Q: What does DD-RSH-CAM give for CuAlSnSe4 (I-4) (-1% biaxial strain in the (001) plane)?
A: The calculated smallest direct gap is 2.091 eV.

Task: estimate the DFT-HSE06 result for CsKAuSb (P21/m, monoclinic) (under an applied pressure of 2 GPa).
Answer: calculated smallest direct gap 1.367 eV

Task: estimate the DD-r²SCANH result for wurtzite GaN (P63mc, hexagonal) (under +4.5% shear between [0001] and [1-100]).
Answer: calculated smallest direct gap 3.409 eV
As measured, unstrained GaN (wurtzite, P63mc) has a band gap of 3.5 eV.

Task: estimate the DFT-HSE06 result for Al2CS (P-4m2).
Answer: calculated smallest direct gap 2.305 eV

Task: estimate the r²SCAN+rVV10 result for SiSbH (R3m, rhombohedral).
Answer: calculated smallest direct gap 2.099 eV

Q: What does HISS give for BeSiAs2 (Pna21, orthorhombic)?
A: The calculated smallest direct gap is 2.073 eV, the hole mass (harmonic mean over directions) is 0.289 m_e, the shear modulus (Hill average) is 68.31 GPa, the Young's modulus (Hill average) is 163.2 GPa, the Poisson's ratio (Hill average) is 0.195 and the longitudinal speed of sound in a polycrystal is 6.584 km/s.

Task: estimate the DFT-r2SCAN result for low cristobalite (SiO2).
Answer: calculated smallest direct gap 6.333 eV
In experiments on SiO2 (P42/mnm), the optical gap is 8.75 eV (single crystal, 290 K, optical absorption threshold).

Task: estimate the DD-r²SCANH result for Fr6Se2IBr (P-6m2, hexagonal) (+2% (0001) biaxial strain, out-of-plane dimension fixed).
Answer: calculated smallest direct gap 3.231 eV

Q: What does B3LYP give for LiMg2GaS4 (I-42m, tetragonal)?
A: The calculated smallest direct gap is 4.741 eV.

Task: estimate the HSE06+D3(BJ) result for SnBiSe3 (R-3).
Answer: calculated smallest direct gap 0.329 eV and hole mass (harmonic mean over directions) 0.166 m_e

Q: What does DFT-HSE06 give for PTeSe (C2/m, monoclinic) (remark: doubtful)?
A: The calculated smallest direct gap is 0.696 eV.

Q: What does GW (G₀W₀@HSE06) give for NaAgF2 (P21/m, monoclinic) (uniaxial strain ε = -1% along [100])?
A: The calculated smallest direct gap is 4.614 eV.

Q: What does DFT-HSE06 give for BeCdSe2 (Cm) (at 0.5 GPa)?
A: The calculated smallest direct gap is 2.492 eV.

Task: estimate the r²SCANh+SOC result for double perovskite Ba2ScSbO6 (+2.25% (001) biaxial strain, out-of-plane dimension fixed).
Answer: calculated smallest direct gap 4.771 eV
As measured, unstrained Ba2ScSbO6 (Fm-3m) has a band gap of 4.2 eV (powder, diffuse reflectance).

Task: estimate the DFT-HSE06 result for LaIn4AgS8 (R3m, rhombohedral).
Answer: calculated smallest direct gap 0.946 eV

Task: estimate the LAK result for SnSe (P3m1) (+1.2% biaxial strain in the (0001) plane) (remark: doubtful: the gap is so narrow that the bands may be crossed or inverted).
Answer: calculated smallest direct gap 1.135 eV
Experimentally, unstrained SnSe (Pnma) has a smallest direct gap of 1.3 eV (bulk).

Task: estimate the DFT-HSE06 result for In3AlSb3As (Cm) (-1.5% uniaxial strain along [100], other dimensions held).
Answer: calculated smallest direct gap 0.537 eV

Task: estimate the WC result for Rb2CaZnF6 (Fm-3m, cubic) (same cell size and shape as Rb2CaCdF6).
Answer: calculated smallest direct gap 5.504 eV

Q: What does DFT (LDA) give for cubic BaZrO3 (Pm-3m) (+4.5% shear strain between [110] and [001])?
A: The calculated smallest direct gap is 3.067 eV.
Measurements on unstrained BaZrO3 (cubic perovskite, Pm-3m) find a smallest direct gap of 4.86 eV (UV-visible transmittance).

Task: estimate the PBEsol+D3(BJ) result for GaAl2P3 (I-4m2, tetragonal) ((001)-plane biaxial strain: +1%).
Answer: calculated smallest direct gap 1.597 eV

Task: estimate the HSE06+D3(BJ) result for TiZrSnS6 (Cm, monoclinic) (+1.6% (001) biaxial strain, out-of-plane dimension fixed).
Answer: calculated smallest direct gap 1.459 eV, energy relative to the unstrained cell 3.950 meV/atom and mean in-plane stress, positive in tension 1.832 GPa

Task: estimate the PBE0 result for stannite Cu2CdSnS4 (I-42m) (+1.2% uniaxial strain along [001]).
Answer: calculated smallest direct gap 1.894 eV, energy relative to the unstrained cell 0.423 meV/atom and uniaxial stress, positive in tension 0.538 GPa
When unstrained Cu2CdSnS4 (tetragonal, I-42m) is measured, the band gap is 1.4 eV.

Q: What does HSE12s give for Cd3Zn2Se3STe (Cm) (+2% uniaxial strain along [010])?
A: The calculated smallest direct gap is 1.498 eV, the energy relative to the unstrained cell is 1.856 meV/atom and the uniaxial stress, positive in tension is 1.099 GPa.

Q: What does DFT (LDA) give for Li2SrCaBi2 (P-3m1, trigonal) (same cell size and shape as Li2SrCaSb2)?
A: The calculated smallest direct gap is 0.800 eV.

Task: estimate the DFT-HSE06 result for MgCdO2 (I-42d, tetragonal).
Answer: calculated smallest direct gap 2.670 eV

Task: estimate the r²SCAN+D3(BJ)-ATM result for MoSiGe (P3212, trigonal) ((0001)-plane biaxial strain: -0.75%) (remark: doubtful: the gap is so narrow that the bands may be crossed or inverted).
Answer: calculated smallest direct gap 0.619 eV

Q: What does DFT (LDA) give for NaNbS2 (P63/mmc, hexagonal) (same cell size and shape as NaNbSe2)?
A: The calculated smallest direct gap is 1.050 eV.

Q: What does r²SCAN50 give for Ag2ZnPbS4 (I-4, tetragonal) (-1.5% (001) biaxial strain, out-of-plane dimension fixed)?
A: The calculated smallest direct gap is 3.093 eV.

Q: What does DFT-HSE06 give for BaMgAsBr (P4/nmm, tetragonal)?
A: The calculated smallest direct gap is 2.002 eV.

Q: What does DFT-HSE06 give for MgZn3S4 (P-4m2) (on the lattice of CdZn3S4)?
A: The calculated smallest direct gap is 3.445 eV.
As measured, Zn0.75Mg0.25S (alloy, P63mc) has a band gap of 3.95 eV (film, 300 K, optical transmission).

Q: What does r²SCANh give for CaHgO2 (R-3m, rhombohedral)?
A: The calculated smallest direct gap is 4.112 eV.

Task: estimate the DFT-PBEsol result for Cs2O (Fm-3m) (on the lattice of Rb2O).
Answer: calculated smallest direct gap 1.879 eV
Experimentally, unstrained Cs2O (R-3m) has a smallest direct gap of 2.2 eV (powder, 4.2 K, optical absorption).